DFT results

r²SCAN gives Li3Au3H4F2 [Cm] a lowest optical phonon frequency at Γ (imaginary shown as negative) of 53.82 1/cm, a mean clamped-ion dielectric constant of 8.152 and a static refractive index n(0) averaged over directions of 2.855.

HSE predicts that BaCaAu2 [P4/mmm] has a theoretical bandgap energy of 0.0 eV.

HSE predicts that AgRuGa [Pmmm] (remark: doubtful) has an average Fermi velocity of 7.103 10⁵ m/s.

r²SCAN predicts that Zn2TiO4 [Fd-3m] has a heat of formation of -2.3 eV atom⁻¹. In experiments on it, the formation enthalpy is -2.443 eV/atom (298 K, experimental value quoted from Kubaschewski's tables).

HISS predicts that Pb2CrSbO6 [C2/m] has a cell volume per atom of 12 Å3/atom.

r²SCAN gives Ti3MoRh2 [P4/mmm] an out-of-plane (c-axis) ρλ product of 19.94 10⁻¹⁶ Ω m².

PET-MAD-S 1.6 (machine-learned potential) predicts that Ca3AlN3 [P4/mmm] has a cell volume per atom of 16 Å3/atom.

GGA-PBEsol gives TaW3Ru2 [Cmm2] a heat of formation of 0.1 eV atom⁻¹.

PET-OMat-S+D3(BJ) (machine-learned potential) predicts that AuGaTe2 [I-42d] has a c44 of 26.02 GPa, a Poisson's ratio from the Hill-averaged bulk and shear moduli of 0.337, a polycrystalline P-wave velocity of 3.286 km s⁻¹, an aggregate shear-wave velocity V_S of 1.630 km s⁻¹ and a Debye characteristic temperature from elastic data of 175.5 K.

r²SCAN gives Mo3Mn3Ir3SiGe2 [Imm2] (remark: doubtful) a mean Ge–neighbor distance (8 nearest neighbors) of 2.634 Å.

HSE predicts that Hf3N4 [C2/m] ((001) plane strained biaxially by -2.25%, remaining dimensions unchanged) has a theoretical direct band gap of 1.767 eV. In the lab, unstrained Hf3N4 (I-43d) shows a band gap of 1.8 eV (at an unstated temperature, by x-ray absorption and emission).

r²SCAN predicts that IrNi5 [Cmmm] has a cell volume per atom of 11 Å3/atom.

DFT-LDA gives Mg4Cd2TeSe5 [P1] a heat of formation of -0.9 eV atom⁻¹.

r²SCAN gives CdCuVO4 [Cm] a cell volume per atom of 11 Å3/atom. Experiment gives CdCuVO4 (Cmcm) a volume of 12.72 Å³/atom (diffraction).

HSE06+D3(BJ) predicts that InAlGa2TeSe3 [Cm] (+1.6% biaxial strain parallel to (100)) has a theoretical bandgap energy of 1.1 eV.

HSE12s gives ScNb2Mn3 [P4/mmm] (remark: doubtful: the run may have ended in a false, metastable or unconverged electronic or spin state) a lowest optical phonon frequency at Γ (imaginary shown as negative) of -76.89 1/cm.

vdW-DF2 predicts that Ta3V2CN4 [P-6m2] (remark: doubtful: it includes the strain energy of another functional's geometry) has a heat of formation of -1.0 eV atom⁻¹.

r²SCAN predicts that NbRu2In [R-3m] (fixed CrRu2In cell) has an electronic DOS in a window of about ±0.4 eV centered on the Fermi energy of 0.150 states/eV per atom and a maximum zone-centre vibrational frequency of the computational cell of 257.7 1/cm.

GGA-PBEsol gives CsLiTe [P-6m2] a bulk modulus B_0 of 18 GPa.

r²SCAN gives AgInSSe [Cc] a cell volume per atom of 26 Å3/atom.

MS2 predicts that ScInY2N4 [C2/m] has a theoretical bandgap energy of 1.2 eV.

DFT-LDA gives M'-LuTaO4 [P2/c] a theoretical bandgap energy of 4.0 eV.

r²SCAN predicts that ferroelectric LiTaO3 [R3c] (remark: without LO-TO splitting) has a highest phonon wavenumber at q = 0 (without LO–TO splitting) of 918 1/cm.

DFT-LDA predicts that Mg4SSe2Te [R3m] has a theoretical bandgap energy of 1.5 eV.

DFT-LDA gives Ge2SeTe [R3m] (+3% uniaxial strain along [1-100]) a theoretical direct band gap of 0.887 eV.

HSE predicts that Sr2PtCu3 [R-3m] has an electronic DOS in a window of about ±0.2 eV centered on the Fermi energy of 0.333 states/eV per atom, a Voigt–Reuss–Hill shear modulus of 17.26 GPa, a Young's modulus E in the Hill approximation of 47.41 GPa, a c11 of 78.82 GPa, a c12 of 56.95 GPa and a c13 of 47.17 GPa.

PET-OMat-S (machine-learned potential) gives BeCdGe2As4 [I-4] (-2% uniaxial strain parallel to [001]) a lowest optical phonon frequency at Γ (imaginary shown as negative) of 64.93 1/cm.

DD-PBE0 gives 3R-WS2 [R3m] (+3% [1-100]/[11-20] shear strain) a theoretical bandgap energy of 1.4 eV. In experiments on unstrained WS2 (3R, R3m), the optical gap is 2.07 eV.

HSE gives BaRhAsO6 [P312] a cell volume per atom of 14 Å3/atom.

GFN1-xTB (tight binding) gives wurtzite BP (+2.25% biaxial strain parallel to (11-20)) a cell volume per atom of 12 Å3/atom. In the lab, unstrained BP (F-43m) shows a volume of 11.68 Å³/atom (diffraction).

PET-OMAD-S (machine-learned potential) gives Al4PAs2Sb [R3m] (remark: without LO-TO splitting) a highest phonon wavenumber at q = 0 (without LO–TO splitting) of 417 1/cm.

SevenNet-l3i5 (machine-learned potential) gives In4SnO8 [C2/m] a cell volume per atom of 15 Å3/atom.